Crystal & Space group & Case & Functional & Remark & Result & observed \\
\hline
InSnO2 & #166 & - & the bands' velocities (r2SCAN, with PBEsol's spin-orbit correction) & - & plasma energy in r2SCAN, with any correction for spin-orbit coupling 5.70 eV & - \\
CoNb3S6 & P6322 & - & r2SCAN, with independent particles & - & film's extinction coefficient k at 365 nm 1.82; film's refractive index n at 365 nm 3.14 & - \\
HfTaN & #156 & - & the Boltzmann equation for a metal (on r2SCAN's electron-phonon coupling, with PBEsol's spin-orbit correction) & - & mean free path of electrons at 300 K in r2SCAN, with any correction for spin-orbit coupling 13.8 nm; phonon-limited resistivity at 300 K 21.64 μΩ cm; resistivity at 300 K of a square wire 8 nm wide in r2SCAN, with any correction for spin-orbit coupling 42.3 μΩ cm; Drude lifetime of the electrons at 300 K in r2SCAN, with any correction for spin-orbit coupling 20.1 fs; ratio of the highest to the lowest resistivity by direction in r2SCAN, with any correction for spin-orbit coupling 1.72; phonon-limited resistivity at 300 K along the best direction in r2SCAN, with any correction for spin-orbit coupling 15.60 μΩ cm & - \\
LaYO2(O2) & #8 & - & r2SCAN, of the electrons alone, at long wavelengths & - & birefringence 0.107; refractive index 2.009 & - \\
lutetium pyrogermanate & #12 & - & HSE06 & - & volume 14 Å³/atom & Lu2Ge2O7 (P41212): volume 12.43 Å³/atom (diffraction) \\
YZn3Ga & #107 & - & r2SCAN & - & energy of formation -0.5 eV/atom & - \\
LuCu3S3 & R-3 & - & DD-r2SCANH with spin-orbit coupling & - & excess of the least direct gap over the band gap by DD-r2SCANH 0.06 eV & - \\
RaCa3Ti4O12 & #123 & - & r2SCANh & - & net moment 0.0 μB/atom & - \\
beta-NaVO3 & Pnma & - & r2SCAN & - & net moment 0.0 μB/atom & - \\
AgBiW2O8 & C2/m & gap: own, wavelength: 589, thickness: 500 & r2SCAN with independent particles and r2SCANh's gap, where absorption reaches 1 per μm & by direct transitions alone, 0.10 eV above the indirect gap & photon energy at which absorption reaches 1 per μm 3.85 eV & - \\
Zr5C4O & R-3m & - & r2SCAN & - & density 6.67 g/cm³; energy above competing phases 49 meV/atom; cohesive energy 7.56 eV/atom; states at Fermi level 0.30 per eV per atom & - \\
HfSnO4 & P2/c & - & HSE06 with spin-orbit coupling & - & excess of the least direct gap over the band gap by HSE06 with spin-orbit coupling 0.05 eV; narrowing of HSE06's band gap by spin-orbit coupling 0.00 eV & - \\
PbBi2Te4 & #166 & gap: HSE06, wavelength: 193, period: 100, width: 30, height: 150 & an index that was given by hand & with an index that was given by hand & wire-grid extinction ratio at 193 nm 7.7 dB; wire-grid transmittance at 193 nm 21 %; film's refractive index n at 193 nm 1.00; film's extinction coefficient k at 193 nm 1.43 & - \\
Ba4ZnO & #63 & - & Meep, on r2SCAN & - & wire-grid extinction ratio at 193 nm 0.0 dB; wire-grid transmittance at 193 nm 15 % & - \\
LiTl(CN)4 & #215 & - & a calculation of effective masses (r2SCAN on HSE06's structure, without spin-orbit coupling) & - & holes' distance to the next band at their edge 0.00 eV & - \\
face-centered cubic zinc & - & (111) slab & r2SCAN & - & surface energy 0.5 J/m2 & Zn (phase not stated): mean surface energy 0.868 J/m² (at melting point, in argon, zero creep) \\
dihafnium silicide & #140 & (332) slab & r2SCAN+rVV10 & - & surface energy 2.6 J/m2 & - \\
CuCdF4 & #140 & - & r2SCAN+U & - & largest atomic moment 0.79 μB; magnetisation 0.00 T; lead of parallel spins over the best other order -1 meV per magnetic atom & - \\
AgCu2NbSe4 & P-42m & - & ensemble Monte Carlo (on r2SCAN's valleys corrected by HSE06) & - & drift velocity of electrons at 100 kV/cm 0.28 10⁷ cm/s & - \\
Y4Ni3Al16 & P4/mmm & - & r2SCAN & - & mean ε2 of the transitions between bands from 800 to 2500 nm 34.6; mean absorption of a small sphere in water from 700 to 1350 nm 4.4 μm² per μm³; mean absorption of a small sphere in water from 400 to 700 nm 10.8 μm² per μm³ & - \\
In7AlAs8 & F-43m & - & Boltzmann equation in r2SCAN & - & ratio of the best direction's lattice thermal conductivity to the worst's at 300 K by the Boltzmann equation in r2SCAN 1.00; lattice thermal conductivity in its worst direction at 300 K by the Boltzmann equation in r2SCAN 16.67 W/(m K); mean width of the phonons, as a share of their frequency, at 300 K by the Boltzmann equation in r2SCAN 0.80 %; mean lattice thermal conductivity in r2SCAN at 300 K 16.7 W/(m K) & - \\
Nb2O2(Se2O5)(SeO3)2 & #7 & - & DD-r2SCANH with spin-orbit coupling & - & excess of the least direct gap over the band gap by DD-r2SCANH 0.02 eV & - \\
Mo3Cr2MnB4 & #6 & - & r2SCAN & - & net moment 0.0 μB/atom & - \\
Ta2SbO6F & #74 & - & r2SCAN & - & calculated band gap 2.5 eV & - \\
Na4UO5 & I4/m & - & HSE06 & - & calculated least direct gap 4.15 eV; calculated band gap with spin-orbit coupling 3.73 eV & - \\
Cd3BeSe4 & #215 & - & r2SCAN & - & shear modulus 21 GPa; Young's modulus 56 GPa & - \\
CaMgZnAs2 & #156 & temperature: 300 & Boltzmann equation in r2SCAN & - & mean lattice thermal conductivity in r2SCAN at 300 K 4.33 W/(m K); lattice thermal conductivity in its worst direction at 300 K by the Boltzmann equation in r2SCAN 3.27 W/(m K); ratio of the best direction's lattice thermal conductivity to the worst's at 300 K by the Boltzmann equation in r2SCAN 1.48; mean width of the phonons, as a share of their frequency, at 300 K by the Boltzmann equation in r2SCAN 1.27 %; share of the lattice thermal conductivity that is tunnelling between modes at 300 K by the Boltzmann equation in r2SCAN 2.33 % & - \\
TiVO4 & #20 & - & Meep, on r2SCAN+U with the gap of HSE06 & - & wire-grid extinction ratio at 365 nm 3.6 dB; wire-grid transmittance at 365 nm 89 % & - \\
La3Ga3Al2SnO14 & #150 & - & r2SCANh & without LO-TO splitting & top optical phonon 831 cm-1 & - \\
Ba2InO3I & #129 & temperature: 600, bands: hse06, carriers: holes, doping: 19 & phonons at Γ and the response to a field (r2SCAN) & - & static permittivity, as AMSET was given it 17.9; polar phonon's effective energy 32 meV & - \\
Ca3RhC4 & #71 & - & r2SCAN, from the Fermi surface & - & mean plasma frequency 3.53 eV & - \\
GdZnGa & #194 & - & r2SCAN & - & density 7.90 g/cm³; energy above competing phases 18 meV/atom; cohesive energy 3.39 eV/atom; states at Fermi level 0.51 per eV per atom & - \\